Compound & Space group & Method & Result & experiment \\
\hline
zirconium germanate (ZrGeO$_4$) & Cmmm & rigid-ion Morse (force field) & cell volume per atom 11 A^3/atom & ZrGeO4 (I41/a): volume = 10.41 Å³/atom (diffraction) \\
Y$_2$NbVO$_8$ & I-4m2 & DFT-PBEsol & E$_{form}$ -3.2 eV atom⁻¹ & - \\
H$_2$InBr$_5$ & P1 & DFT (LDA) & average electron effective mass 0.72 m_0 & - \\
YTl$_2$BiSeS$_3$ & Pm & DFT-r2SCAN & lowest zone-center optical phonon frequency (negative if imaginary) 29.44 cm⁻¹; ε$_∞$ (isotropic average) 9.143; zero-frequency electronic refractive index (directional average) 3.024 & - \\
Y$_3$PTe$_2$ & P-3m1 & DFT-r2SCAN & intrinsic resistivity at 300 K 38 μΩ·cm & - \\
Pb$_3$Sb$_2$S$_4$Te$_2$ & R-3m & BEEF-vdW & m$_h$* (harmonic average over directions) 0.204 m_0 & - \\
MgMoCl6 & R-3 & PBEsol+DMFT & long-time d-shell moment in the paramagnet (maximum over sites) 1.845 Bohr magnetons; maximum short-time (τ = 0) d-shell moment 2.272 Bohr magnetons; ratio of the quasiparticle effective mass to the band mass 3.828 & - \\
FeNi$_5$ & P-6m2 & revTPSS & magnetization M 1.0 μ_B/atom & - \\
HfCuNiAl & P63mc & DFT-PBEsol & C33 281.7 GPa; C44 72.56 GPa; Poisson's ratio ν$_H$ in the Hill approximation 0.284; longitudinal acoustic velocity (polycrystalline average) 5.288 km/s; polycrystalline transverse sound velocity 2.904 km/s; Θ$_D$ (elastic) 396.1 K & - \\
Pt$_5$Pd$_3$ & R-3m & DFT-PBEsol & lowest zone-center optical phonon frequency (negative if imaginary) 98.03 cm⁻¹; basal-plane ρ$_e$-ph at 300 K 9.566 μΩ·cm; phonon-limited resistivity along the c axis at 300 K 9.938 μΩ·cm; electron-phonon coupling constant λ 0.404; average distance an electron travels between collisions at 300 K 5.783 nm & - \\
Zn$_3$MoN$_4$ & Pmn2$_1$ & DFT-PBEsol & E$_{form}$ -0.3 eV atom⁻¹ & - \\
HfZr$_3$Cl$_8$ & R3m & HSE06+D3 & highest phonon frequency at q = 0 for the cell used in the calculation 349.0 cm⁻¹; excess enthalpy over a mechanical mixture of R3m ZrCl$_2$ and R3m HfCl$_2$ 0.079 meV/atom & - \\
Ti$_4$ZrS$_5$Se$_5$ & P3m1 & rVV10 & cell volume per atom 22 A^3/atom & - \\
Pb4SnTe5 & R-3m & DFT-HSE06 & calculated VBM–CBM gap 1.0 eV & Pb0.8Sn0.2Te (alloy, Fm-3m): band gap = 0.21 eV (300 K, p-type, near-surface region, from extrapolation of capacitance curve, electrolyte capacitance-voltage) \\
SrCuGe & P-6m2 & PET-OMat-S (machine-learned potential) & E$_{form}$ -0.4 eV atom⁻¹ & - \\
Au$_2$SiSb & R3m & rev-vdW-DF2 & E$_{form}$ 0.1 eV atom⁻¹ & - \\